{"formula": "SnOS", "sg": "P2_13, no. 198", "case": "V_S× defect, simulation box of 24 atoms", "xc": "HSE06@PBE", "computed widest gap near the Fermi level [eV]": 0.442, "computed gap between filled and empty levels [eV]": 0.297}
{"formula": "HfZr2TiSO7", "sg": "C2", "xc": "PBEsol", "mean distance from O to its 3 nearest neighbours [Å]": 2.088, "mean distance from S to its 3 nearest neighbours [Å]": 2.373}
{"formula": "thorium monoarsenide", "sg": "Pm-3m, no. 221", "xc": "PBEsol", "Poisson's ratio (Hill average)": 0.308, "longitudinal speed of sound in a polycrystal [km/s]": 3.930, "transverse speed of sound in a polycrystal [km/s]": 2.070, "elastic Debye temperature [K]": 240.9}
{"formula": "HfTa2Nb2C5", "sg": "Imm2", "case": "(010) surface, 9.0 Å film", "xc": "r2SCAN", "surface energy [J/m²]": 1.6}
{"formula": "CdBiO2Br", "sg": "P2_1/m, no. 11", "case": "Cd_i× defect, simulation box of 30 atoms", "xc": "HSE06", "computed gap between filled and empty levels [eV]": 1.711}
{"formula": "ordered K0.5Li0.5Ta0.5Nb0.5O3", "sg": "R3, no. 146", "xc": "PBEsol", "remark": "doubtful: the cell and its end members may not have kept one structure", "energy of mixing from KLiTa2O6 and KLiNb2O6 in the R3 structure [meV/atom]": 3.326}
{"formula": "ordered ZnS0.5Se0.5", "sg": "P-4m2, no. 115", "case": "Sb_S defect, on 1 of 8 sublattice sites", "xc": "PBE", "lattice constant a [Å]": 3.998, "lattice constant c [Å]": 5.576, "mean distance from the doped site to its 4 nearest neighbours [Å]": 2.595, "change in volume per atom [%]": 2.262}
{"formula": "Ga4C3", "sg": "R-3m, no. 166", "xc": "PBEsol", "lattice constant a [Å]": 3.366, "lattice constant c [Å]": 26.22, "density [g/cm³]": 6.098, "mean distance to the nearest neighbour [Å]": 2.005, "shortest distance between two atoms [Å]": 1.971}
{"formula": "Cd5STe4", "sg": "R3m", "case": "Sb substituting for Te (site 1 of 4), 8.33% Sb", "xc": "LDA", "remark": "doubtful", "net spin moment of the cell [μB]": 0.377, "largest spin moment on one atom [μB]": 0.050}
{"formula": "V2CO", "sg": "R-3m, no. 166", "xc": "LDA", "lattice constant a [Å]": 2.901, "lattice constant c [Å]": 14.43, "density [g/cm³]": 6.152, "mean distance to the nearest neighbour [Å]": 2.016, "shortest distance between two atoms [Å]": 1.964}
{"formula": "ordered CdSe0.5Te0.5", "sg": "P3m1, no. 156", "case": "(11-20) facet, 8.9 Å thin film", "xc": "r2SCAN", "electron affinity [eV]": 3.9}
{"formula": "cupric oxide", "sg": "P4_2/mmc, no. 131", "case": "(1 0 1) facet, 7.7 Å thin film", "xc": "PBE", "computed band gap [eV]": 0.0}
{"formula": "In3P2As", "sg": "Imm2, no. 44", "case": "(0 1 0) facet, 19.2 Å thin film", "xc": "HSE06", "computed band gap [eV]": 1.3}
{"formula": "ordered In0.5Al0.5P0.5Sb0.5", "sg": "R3m, no. 160", "xc": "PBE", "remark": "doubtful: it includes the strain energy of another functional's geometry", "formation energy [eV per atom]": -0.2}
{"formula": "ordered PbSnSe0.5S1.5", "sg": "Fmm2, no. 42", "xc": "PET-OMAD-S (machine-learned potential)", "highest zone-centre vibration of the computed cell [cm⁻¹]": 202.7}
{"formula": "Cu", "sg": "Fm-3m", "case": "(110) surface, 7.6 Å film", "xc": "PBE", "remark": "doubtful: it includes the strain energy of another functional's geometry", "surface energy [J/m²]": 1.5, "experimental value": "Cu (Fm-3m): mean surface energy = 1.73 J/m² (at high temperature, in vacuum or inert gas, zero creep)"}
{"formula": "TaNb4Ru5", "sg": "C2/m", "xc": "PBEsol", "formation energy [eV per atom]": -0.3}
{"formula": "InP", "sg": "P63/mmc", "case": "(10-10) surface, 6.7 Å film", "xc": "LDA", "density of states within about 0.2 eV of the Fermi level [states/eV per atom]": 0.492}
{"formula": "Hf5ZrN6", "sg": "C2/m, no. 12", "xc": "PET-OMAD-S (machine-learned potential)", "bulk modulus [GPa]": 261}
{"formula": "ceria (CeO2)", "xc": "PBE", "lattice constant a [Å]": 5.470, "density [g/cm³]": 6.984, "mean distance to the nearest neighbour [Å]": 2.369, "shortest distance between two atoms [Å]": 2.369, "experimental value": "a = 5.412 Å (fluorite, powder, calcined at 900 °C, XRD), density = 7.3 g/cm³ (given as specific gravity)"}
{"formula": "tribarium silicate", "sg": "I4/mcm, no. 140", "xc": "PBEsol", "volume [Å³ per atom]": 17, "experimental value": "volume = 16.62 Å³/atom (diffraction)"}
{"formula": "Fe2AsI", "sg": "P-6m2, no. 187", "case": "(11-20) facet, 7.5 Å thin film", "xc": "PBEsol", "magnetic moment [μB per atom]": 1.3}
{"formula": "TaWS4", "sg": "P-6m2, no. 187", "case": "V_W× defect, 24-atom supercell, elemental reference states", "xc": "LDA", "remark": "doubtful: it includes the strain energy of another functional's geometry", "formation energy [eV]": 6.4}
{"formula": "SnGe3O8", "sg": "Cmmm", "xc": "PBE0@PBE", "computed widest gap near the Fermi level [eV]": 3.331, "computed gap between filled and empty levels [eV]": 3.331}